orthorhombic GaPd2La2As (space group Imm2) | SevenNet-0 (machine-learned potential) (remark: without LO-TO splitting) | top zone-centre optical mode: 192 cm-1
CdBrI, ultrathin sheet | DFT (PBEsol) (remark: without LO-TO splitting) | top zone-centre optical mode: 163 cm-1
graphite (C) (space group P63/mmc), +1% biaxial strain in the (0001) plane | r2SCAN+rVV10 (remark: without LO-TO splitting) | top zone-centre optical mode: 1546 cm-1; vs observed: unstrained C (graphite, P63/mmc): highest zone-centre phonon = 1588 cm⁻¹ (E1u infrared-active mode, infrared spectroscopy)
tetragonal CdCa2H6 (space group I4/mmm) | PET-OMAD-S (machine-learned potential) (remark: without LO-TO splitting) | top zone-centre optical mode: 1351 cm-1
hexagonal La2O2S (space group P-3m1), +1.5% biaxial strain parallel to (0001) | MACE-MPA-0 (machine-learned potential) (remark: without LO-TO splitting) | top zone-centre optical mode: 383 cm-1
tetragonal CuAgSc2 (space group P4mm) | DFT (PBEsol) (remark: without LO-TO splitting) | top zone-centre optical mode: 223 cm-1
hexagonal GeO2 (space group P6222), fixed TiO2 cell | DFT (PBEsol) (remark: without LO-TO splitting) | top zone-centre optical mode: 822 cm-1; vs observed: unstrained GeO2 (rutile-type, P42/mnm): highest zone-centre phonon = 873 cm⁻¹ (300 K, micro-Raman spectroscopy)
orthorhombic Cu2AgAuCe4 (space group Pmmm) | PET-OMat-S (machine-learned potential) (remark: without LO-TO splitting) | top zone-centre optical mode: 171 cm-1
tetragonal InSc2YN4 (space group I4/mmm) | SevenNet-l3i5 (machine-learned potential) (remark: without LO-TO splitting) | top zone-centre optical mode: 538 cm-1
GeSnS2Se2, ultrathin sheet, fixed ZrSnS2Se2 cell | PET-OMat-S (machine-learned potential) (remark: without LO-TO splitting) | top zone-centre optical mode: 317 cm-1
tetragonal InLiCs2Br6 (space group P4/mmm) | MACE-MPA-0 (machine-learned potential) (remark: without LO-TO splitting) | top zone-centre optical mode: 219 cm-1
orthorhombic Hf3TiO8 (space group Cmmm) | DFT (PBEsol) (remark: without LO-TO splitting) | top zone-centre optical mode: 801 cm-1
AlGa4As5 (space group R3m) | MACE-MPA-0 (machine-learned potential) (remark: without LO-TO splitting) | top zone-centre optical mode: 333 cm-1
LuCu2Tl (space group Fm-3m) | vdW-DF-cx (remark: without LO-TO splitting) | top zone-centre optical mode: 172 cm-1
hexagonal NbTaC2 (space group P-6m2), +1.6% biaxial strain parallel to (0001) | DFT (PBEsol) (remark: without LO-TO splitting) | top zone-centre optical mode: 706 cm-1
trigonal AlGaN2 (space group P3m1) | DFT (PBE) (remark: without LO-TO splitting) | top zone-centre optical mode: 685 cm-1
monoclinic Al5CuNi (space group Cm) | SevenNet-l3i5 (machine-learned potential) (remark: without LO-TO splitting) | top zone-centre optical mode: 370 cm-1
orthorhombic AlGa3P4 (space group Amm2), +0.75% biaxial strain parallel to (001) | DFT (PBEsol) (remark: without LO-TO splitting) | top zone-centre optical mode: 435 cm-1
β-Si3N4, -2.4% biaxial (0001) strain at constant perpendicular cell length | DFT (PBEsol) (remark: without LO-TO splitting) | top zone-centre optical mode: 1093 cm-1; vs observed: unstrained Si3N4 (beta, P63/m): highest zone-centre phonon = 1045 cm⁻¹ (ceramic, 300 K, micro-Raman)
tetragonal NbBa2YO6 (space group P4/mmm) | SevenNet-l3i5 (machine-learned potential) (remark: without LO-TO splitting) | top zone-centre optical mode: 753 cm-1; vs observed: NbBa2YO6 (Fm-3m): highest zone-centre phonon = 806 cm⁻¹ (powder, Raman)
B2 AlNi (space group Pm-3m) | r2SCAN meta-GGA (remark: without LO-TO splitting) | top zone-centre optical mode: 311 cm-1
rhombohedral AlCuC2O6 (space group R-3) | DFT (PBEsol) (remark: without LO-TO splitting) | top zone-centre optical mode: 1414 cm-1
Al3PAs2 (space group P3m1) | PET-OMAD-S (machine-learned potential) (remark: without LO-TO splitting) | top zone-centre optical mode: 423 cm-1
orthorhombic NbScO4 (space group Cmmm) | DFT (PBE) (remark: without LO-TO splitting) | top zone-centre optical mode: 773 cm-1
half-Heusler BiNiSc (space group F-43m), -2.4% biaxial strain parallel to (001) | DFT (PBE) (remark: without LO-TO splitting) | top zone-centre optical mode: 234 cm-1
tetragonal BiLiGe2P4 (space group I-4) | PET-OMat-S (machine-learned potential) (remark: without LO-TO splitting) | top zone-centre optical mode: 367 cm-1
monoclinic CrMoB8 (space group C2/m) | PET-OMat-S (machine-learned potential) (remark: without LO-TO splitting) | top zone-centre optical mode: 866 cm-1
orthorhombic Ge2ZrTiO6 (space group Pmm2) | DFT-LDA (remark: without LO-TO splitting) | top zone-centre optical mode: 806 cm-1
orthorhombic ScSbTe3 (space group Immm) | SevenNet-l3i5 (machine-learned potential) (remark: without LO-TO splitting) | top zone-centre optical mode: 194 cm-1
Hf3SnO8 (space group P-4m2) | DFT (PBEsol) (remark: without LO-TO splitting) | top zone-centre optical mode: 682 cm-1
HfZrS4 (space group P2/m), -1% biaxial strain in the (100) plane | PBE+D3(BJ) (remark: without LO-TO splitting) | top zone-centre optical mode: 331 cm-1
Al3PAsSb (space group Imm2) | DFT-LDA (remark: without LO-TO splitting) | top zone-centre optical mode: 405 cm-1